compound & symmetry & case & functional & remark & top optical phonon [cm-1] & observed \\
\hline
K2CaH3F & Immm & -0.5% biaxial strain in the (001) plane & DFT-PBEsol & without LO-TO splitting & 1301 & - \\
BaSrB2O5 & P1 & - & MACE-MPA-0 (machine-learned potential) & without LO-TO splitting & 1295 & - \\
L12 Ni3Co & Pm-3m & - & DFT-r2SCAN & without LO-TO splitting & 293 & - \\
TiNbRh$_{4}$Al$_{2}$ & No. 25 & - & DFT-PBEsol & without LO-TO splitting & 362 & - \\
LiAuP$_{2}$ & No. 8 & - & DFT-PBEsol & without LO-TO splitting & 487 & - \\
Mo$_{3}$Rh$_{2}$Co & No. 187 & - & DFT-PBEsol & without LO-TO splitting & 242 & - \\
CsHS & P21/m & - & r²SCAN+D3(BJ)-ATM & without LO-TO splitting & 2664 & - \\
Ge$_{6}$S$_{5}$Se & No. 12 & - & DFT-PBEsol & without LO-TO splitting & 229 & - \\
AuZn & No. 187 & - & PET-OMAD-S (machine-learned potential) & without LO-TO splitting & 164 & - \\
ScPdAg & No. 63 & +1.5% [010]/[100] shear strain & DFT-r2SCAN & without LO-TO splitting & 240 & - \\
LiK2AlCl6 & Fm-3m & - & DFT-PBEsol & without LO-TO splitting & 361 & - \\
MoSnO$_{4}$ & No. 198 & - & DFT-r2SCAN & without LO-TO splitting & 933 & MoSnO4 (P213): highest zone-centre phonon = 911 cm⁻¹ (nanostructure, Raman) \\
Al6P5As & P-4m2 & - & DFT-PBEsol & without LO-TO splitting & 472 & - \\
Co4Ti3Al & Im-3m & on the lattice of Co4Ti3Fe & PET-OMat-S (machine-learned potential) & without LO-TO splitting & 325 & - \\
PbB2GeO6 & R-3 & - & DFT-r2SCAN & without LO-TO splitting & 1237 & - \\
Lu2Ti2O7 & C2/m & +3% uniaxial strain along [001] & PET-OMat-S (machine-learned potential) & without LO-TO splitting & 822 & - \\
InS & R-3m & - & SevenNet-0+D3(BJ) (machine-learned potential) & without LO-TO splitting & 307 & InS (Pnnm): highest zone-centre phonon = 317.6 cm⁻¹ (single crystal, 300 K, Raman scattering) \\
CdIn$_{2}$GeSbAs$_{3}$ & No. 8 & - & SevenNet-l3i5 (machine-learned potential) & without LO-TO splitting & 220 & - \\
ZnAlAsS & No. 160 & - & WC & without LO-TO splitting & 408 & - \\
LaTaC$_{2}$ & No. 166 & - & DFT-HSE06 & without LO-TO splitting & 644 & - \\
TiTaSnSe6 & P3m1 & - & r²SCAN+D3(BJ) & without LO-TO splitting & 301 & - \\
YRu$_{2}$GeSi & No. 107 & - & DFT-PBEsol & without LO-TO splitting & 402 & - \\
Ba$_{2}$CaWO$_{6}$ (barium calcium tungsten oxide) & No. 12 & - & DFT-PBEsol & without LO-TO splitting & 814 & Ba2CaWO6 (I4/m): highest zone-centre phonon = 834 cm⁻¹ (powder, Raman) \\
GaAl$_{4}$Sb$_{5}$ & No. 160 & - & DFT-r2SCAN & without LO-TO splitting & 331 & - \\